cubic GaSb, at 3 GPa; PET-OMat-S (machine-learned potential); average lattice thermal conductivity at 300 K: 25.91 W m-1 K-1; isotopically pure lattice thermal conductivity κ_pure at 300 K, averaged over x, y and z: 26.68 W m-1 K-1; vs experiment: GaSb (F-43m) at ambient pressure: thermal conductivity 32 W/(m K)
rhombohedral Ti2GaC (R3m, rhombohedral); BLYP; E_f: -0.75 eV atom⁻¹
orthorhombic Ta3Ag2 (Fmmm, orthorhombic); LDA; electronic density of states near the Fermi level (within about 0.4 eV): 0.611 states/eV per atom
K2NaTa3O9 (P-3m1); r2SCAN; E_f: -2.91 eV atom⁻¹
tetragonal Y10CuAu (I4/mmm, tetragonal); HSE06; V/N: 30.3 A^3/atom
rhombohedral MgVI4 (R-3m, rhombohedral); PBEsol+SOC; magnetic moment per atom: 0.50 Bohr magnetons per atom
monoclinic VSeBr (P21/m, monoclinic), at 4 GPa; r²SCAN+D3(BJ); V/N: 20.9 A^3/atom
trigonal KNaTeCl6 (P312, trigonal); LDA; direction-averaged optical dielectric constant: 3.049; isotropically averaged refractive index n(λ → ∞): 1.746; double refraction (ne − no): -0.062
rhombohedral CsZnCdBO3Cl2 (R3, rhombohedral); r2SCAN; V/N: 25.0 A^3/atom
Al3P2As (P3m1), at 2 GPa; PBEsol; calculated band gap Eg: 1.16 eV
monoclinic Ga3AlN3As (Pm, monoclinic), on the lattice of In3AlN3As; PBEsol; mean nearest-neighbour distance: 2.027 Å; average Ga-site bond length (first coordination sphere): 2.006 Å
HfZrSi2As2 (P4mm); PBEsol; (ρλ)_c: 50.82 10⁻¹⁶ Ω m²; ν (Hill average): 0.224; polycrystalline longitudinal elastic wave velocity vl: 5.801 km/s; polycrystalline transverse sound velocity: 3.458 km/s; θD from elastic constants: 439.5 K
monoclinic ScBiO4 (C2/c, monoclinic); HSE06; calculated direct gap Eg,dir: 2.594 eV
orthorhombic Ga2S3 (Imm2, orthorhombic), +1% biaxial strain in the (001) plane; SCAN+rVV10; V/N: 21.5 A^3/atom; vs experiment: unstrained Ga2S3 (Cc): volume 21.34 Å³/atom (294 K, diffraction)
orthorhombic BaCaHgF6 (Imm2, orthorhombic); PBEsol; bulk modulus K: 79 GPa
trigonal Pt3SeS3Te2 (P3m1, trigonal), +1.2% biaxial strain in the (0001) plane; LDA; electronic density of states near the Fermi level (within about 0.2 eV): 0.399 states/eV per atom
monoclinic ordered PbS0.8Se0.2 (C2/m, monoclinic), on the lattice of Ca5S4Se; HSE06; calculated direct gap Eg,dir: 0.208 eV
triclinic GaPOSe2S (P1, triclinic); HSE06 (remark: doubtful: it includes the strain energy of another functional's geometry); GaPOS3–GaPOSe3 mixing energy (P1 endmembers as reference): 1.540 meV atom⁻¹
triclinic Pb2Hg4Se3S3 (P1, triclinic), +3% biaxial strain in the (001) plane, other dimensions held; PBEsol (remark: without LO-TO splitting); top zone-centre optical mode: 252 1/cm
rhombohedral PbBrI (R-3m, rhombohedral); r²SCAN+D3(BJ) (remark: without LO-TO splitting); top zone-centre optical mode: 134 1/cm
tetragonal NbRuSi2 (P4/nmm, tetragonal); r2SCAN; lowest optical-branch frequency at the BZ center (negative for an imaginary mode): 117.7 1/cm
tetragonal MoPtO4 (I41md, tetragonal), on the lattice of MnPtO4; TASK; electronic density of states near the Fermi level (within about 0.4 eV): 0.486 states/eV per atom
trigonal Sc2AlF9 (P-3m1, trigonal), -2.4% biaxial strain in the (0001) plane, other dimensions held; AK13; calculated direct gap Eg,dir: 7.300 eV
orthorhombic ordered Hf0.25Zr0.75O2 (C222, orthorhombic); r2SCAN; E_f: -3.72 eV atom⁻¹
trigonal Ga4P2AsSb (P3m1, trigonal), +2% uniaxial strain along [1-100], other dimensions held; GFN1-xTB (tight binding) (remark: without LO-TO splitting); top zone-centre optical mode: 325 1/cm
tetragonal Pt4NiAu (P4/mmm, tetragonal); PBEsol; magnetic moment per atom: 0.22 Bohr magnetons per atom
monoclinic AgHgPTe4 (Pc, monoclinic); SevenNet-l3i5+D3(BJ) (machine-learned potential); shear modulus (VRH average): 7.70 GPa; Young's modulus (Voigt–Reuss–Hill average): 21.48 GPa; ν (Hill average): 0.395; polycrystalline longitudinal elastic wave velocity vl: 2.540 km/s; polycrystalline transverse sound velocity: 1.059 km/s; θD from elastic constants: 115.6 K
tetragonal Zn2Cu (P4/nmm, tetragonal), -2.4% biaxial strain in the (001) plane; MGGAC; electronic density of states near the Fermi level (within about 0.2 eV): 0.209 states/eV per atom
ilmenite-type ZnGeO3 (R-3, rhombohedral); r2SCAN; mass per unit volume: 6.264 g/cm3; mean nearest-neighbour distance: 1.896 Å; a-axis lattice constant: 4.966 Å; cell length c: 13.85 Å; average distance from the Ge site to its 6 nearest neighbors: 1.902 Å; vs experiment: a = 4.957, c = 13.86 Å (ilmenite type, high-pressure phase)
orthorhombic Ca2Nb2O7 (Cmc21, orthorhombic), on the lattice of Sr2Nb2O7; HISS; calculated direct gap Eg,dir: 5.404 eV
trigonal Hf2ZrSnSe8 (P3m1, trigonal); vdW-DF2; calculated direct gap Eg,dir: 0.857 eV
orthorhombic Sn2GeSiO8 (Cmmm, orthorhombic); PET-MAD-S 1.6+D3(BJ) (machine-learned potential); V/N: 10.2 A^3/atom